First-principles data

Crystal, Symmetry, Case, Method, Remark, Result, experimental value
PtSi (platinum silicide), P2₁3, -, WC, -, N(E) within ~0.2 eV of E_F 0.218 states/eV per atom, -
LiInO₂ (lithium indium oxide), I4₁/amd, -, PBEsol, -, wavenumber of the lowest-lying optical phonon at the Brillouin zone centre (negative if imaginary) 125.8 cm^-1; one-third of the trace of the high-frequency dielectric tensor 4.411; directionally averaged long-wavelength refractive index 2.100; optical anisotropy Δn (n_e − n_o) -0.011, -
Li8HfO6, R-3, -, PET-OMat-S (machine-learned potential), -, V/N 9 Å³/atom, -
Nb2O5, Pbam, +1% uniaxial strain along [010], PBEsol, -, V/N 17 Å³/atom, unstrained Nb2O5 (C2/c): volume = 11.91 Å³/atom (diffraction)
Al₂TiLa₃O₉, P4/mmm, -1% strain applied along the [110] axis, PBE, -, V/N 11 Å³/atom, -
Cd₄S₃Te, P3m1, "biaxial ε_∥ = -2.4%, (0001) plane", PET-MAD-S 1.6 (machine-learned potential), -, strain energy E_s 8.498 meV per atom; avg. in-plane stress (+ = tension) -2.090 GPa, -
Sr₂AlTaO₆ (strontium aluminum tantalate), R-3, -, PBE0, -, calculated smallest valence-to-conduction band gap at the same k-point 5.935 eV, -
AlIn₃P₂Sb₂, Amm2, -, PBE, -, Debye temperature (elastic) 247.7 K, -
Ce₂S₂Te, P-3m1, -, PBE, -, E_form -1.8 eV/atom, -
ZrHfSe₂Te₂, Pm, +2% strain applied along the [010] axis, r2SCAN, -, N(E) within ~0.2 eV of E_F 0.126 states/eV per atom, -
BiSb₃Te₆, -, freestanding sheet, AM05, -, valence band maximum below the vacuum level 5.0 eV, -
Al₄CuRu, P2₁/m, "uniaxially strained by +3% along [001], zero transverse strain", PBEsol, doubtful, "uniaxial stress (+ tensile, − compressive) 5.433 GPa", -